compound, symmetry, theory, K0 [GPa], observed
eulytine (bismuth orthosilicate), -, r2SCAN, 66, -
monoclinic lithium azide (LiN₃), C2/m, "vdW-DF-cx, Reuss's bound, as under hydrostatic pressure", 30, bulk modulus = 19.1 GPa (equation of state)
blue gold (AuIn₂), -, vdW-DF-cx, 65, -
Bi12TiO20, I23, optB88-vdW, 59, -